DFT results

Calculations on YZnSi [I4₁md, #109] with r2SCAN+D3(BJ)-ATM+SOC yield a DOS within ~0.2 eV of EF of 0.380 states/eV per atom.
Calculations on CsKCa₂Sb₂ [P4mm, #99] with DFT (LDA) yield a volume of 38.0 Å³/atom.
With DFT (LDA), we obtain for AuTlBr₄ [C2/m, #12] (biaxially strained by -1.5% in the (010) plane) a volume of 28.8 Å³/atom.
With DFT-PBEsol, we obtain for rock-salt InAs [Fm3̄m, #225] (-4.5% [110] uniaxial strain) (remark: without LO-TO splitting) a maximum zone-center phonon frequency (no LO-TO splitting) of 134 1/cm. In the lab, unstrained InAs (zinc blende, F-43m) shows a highest zone-centre phonon of 218.7 cm⁻¹ (300 K, micro-Raman backscattering).
With MACE-MPA-0 (machine-learned potential), we obtain for Hg₄PbSe₄Te [Imm2, #44] a formation energy of -0.22 eV atom⁻¹.
Calculations on TaNb₂Au₃ [P4/mmm, #123] with hybrid DFT (HSE06) yield a DOS within ~0.2 eV of EF of 0.547 states/eV per atom.
With hybrid DFT (HSE06), we obtain for Hf₄AgCu [P4/mmm, #123] a formation energy of -0.12 eV atom⁻¹.
Calculations on MgZnO₂ [P4̄m2, #115] with PBEsol0+SOC yield a calculated band gap of 4.30 eV. In experiments on Mg0.5Zn0.5O (alloy), the band gap is 4.5 eV (film, metastable solid solution).
With DFT-PBEsol, we obtain for paramontroseite VO₂ [Pnma, #62] (+5.4% shear deformation between [001] and [100]) a DOS within ~0.4 eV of EF of 0.516 states/eV per atom, a spin polarization near the Fermi level of 85.33 %, a maximum site-projected spin moment of 0.843 μ_B, a strain-induced change in total energy of 4.619 meV atom⁻¹ and a shear stress τ of 2.591 GPa.
With DFT-PBEsol, we obtain for Sc4HfTiIn6 [I4/mmm] (+0.75% biaxial strain in the (001) plane) (remark: without LO-TO splitting) a maximum zone-center phonon frequency (no LO-TO splitting) of 247 1/cm.
With hybrid DFT (HSE06), we obtain for Mg2SnS3O [Cm] (+3.6% shear strain between [001] and [010]) a calculated Eg^dir of 1.333 eV, a strain-induced change in total energy of 1.830 meV atom⁻¹ and a shear stress τ of 0.761 GPa.
With hybrid DFT (HSE06), we obtain for Cd₃ZnSeTe₃ [R3m, #160] (biaxially strained by -2.25% in the (101̄0) plane) a softest optical mode frequency at q = 0 (negative if unstable) of 23.66 1/cm.
Calculations on ZrNbMoIr [F4̄3m, #216] with DFT (LDA) yield a volume of 16.3 Å³/atom.
With r2SCAN+rVV10, we obtain for Co₄N [Pm3̄m, #221] (biaxially strained by +1.6% in the (001) plane) a magnetic moment per atom of 1.36 μB/atom.
Calculations on bixbyite In₂O₃ [Ia3̄, #206] (biaxially strained by -1.5% in the (111) plane) with DFT (r2SCAN) (remark: without LO-TO splitting) yield a maximum zone-center phonon frequency (no LO-TO splitting) of 640 1/cm. When In2O3 (Ia-3) is measured, the highest zone-centre phonon is 636 cm⁻¹ (at 10 K, by Raman spectroscopy, on a single crystal).
With vdW-DF3-opt1, we obtain for Ca₂Mg₂AsS₂Cl [Imm2, #44] (remark: without LO-TO splitting) a maximum zone-center phonon frequency (no LO-TO splitting) of 311 1/cm.
Calculations on CdSiAsP [I2₁2₁2₁, #24] with DFT (r2SCAN) yield a mass per unit volume of 4.537 g cm⁻³, a mean nearest-neighbour distance of 2.369 Å, a lattice parameter a of 5.763 Å, a length of lattice vector b of 5.843 Å, a unit-cell edge length c of 10.71 Å and an average nearest-neighbor distance at the 4-coordinate Cd site of 2.608 Å.
With hybrid DFT (HSE06), we obtain for Sc₂S [P4/nmm, #129] (+1.5% biaxial (100) strain at constant perpendicular cell length) a softest optical mode frequency at q = 0 (negative if unstable) of 114.5 1/cm.
Calculations on Ga₅P₃AsSb [R3m, #160] with hybrid DFT (HSE06) yield a conduction-band effective mass of 0.14 m0.
With DFT (r2SCAN), we obtain for Ba₂CoIr₃As₄ [C222, #21] a formation energy of -0.73 eV atom⁻¹.
Calculations on AgBSnO₄ [I4̄, #82] with DFT (r2SCAN) yield a formation energy of -1.58 eV atom⁻¹.
With BLYP, we obtain for NbV₂Mo [F4̄3m, #216] a volume of 15.8 Å³/atom.
With DFT (r2SCAN), we obtain for LaFe₂Ge₂ [I4/mmm, #139] (+0.8% [100] uniaxial strain) a unit-cell edge length c of 10.08 Å, a mass per unit volume of 7.635 g cm⁻³, a mean nearest-neighbour distance of 2.506 Å, a min. Fe–1NN distance of 2.322 Å, a distance from iron to the furthest atom in its first coordination sphere of 2.331 Å and an average Poisson strain of -0.251 %. Measurements on unstrained LaFe2Ge2 (CeAl2Ga2 type, I4/mmm) find a = 4.11, c = 10.581 Å.
Calculations on Na₂CdSTe [P3m1, #156] (+2.25% shear deformation between [11̄00] and [0001]) with SOGGA yield a calculated band gap of 1.34 eV.
With revM11, we obtain for Ba₂LaNbO₆ [I4/m, #87] (+1.6% [100] uniaxial strain, lateral dimensions fixed) a calculated Eg^dir of 10.25 eV.
With DFT (r2SCAN), we obtain for Ga3AlB3N7 [R3m] (at 8 GPa) a calculated Eg^dir of 3.901 eV.
With AM05, we obtain for Al₃BN₂P₂ [P4̄m2, #115] (remark: doubtful: the gap is so narrow that the bands may be inverted) a harmonic mean of the directional hole effective masses of 0.421 m0.
Calculations on CaMg₂Au₃ [P4/mmm, #123] with PET-OMat-S (machine-learned potential) (remark: without LO-TO splitting) yield a maximum zone-center phonon frequency (no LO-TO splitting) of 236 1/cm.
With PET-OMAD-S (machine-learned potential), we obtain for Ti₃Al [I4/mmm, #139] an incompressibility of 106 GPa. In experiments on Ti3Al (P63/mmc), the bulk modulus is 113 GPa.
With AM05, we obtain for Al2AsSb [P4/nmm] (remark: doubtful) a DOS within ~0.2 eV of EF of 0.364 states/eV per atom.
With DFT (r2SCAN), we obtain for ScAl₂Si [I4/mmm, #139] a softest optical mode frequency at q = 0 (negative if unstable) of 82.73 1/cm, a basal-plane resistivity due to electron-phonon scattering at 300 K of 10.70 μΩ cm, an e-ph resistivity at 300 K (I ∥ c) of 11.46 μΩ cm, an electron-phonon coupling parameter of 0.336 and a conduction-electron mean free path at 300 K of 14.10 nm.
Calculations on Sc₃RuAg₂ [P4/mmm, #123] with DFT-PBEsol yield an elastic constant C33 of 135.7 GPa, an elastic constant C44 of 49.31 GPa, a Drude ħω_p (rms average over x, y and z) of 4.762 eV, an unscreened plasma energy in the basal plane of 4.552 eV, a Drude ħω_p (c-axis component) of 5.156 eV and a directionally averaged resistivity–mean free path product of 11.18 10⁻¹⁶ Ω m².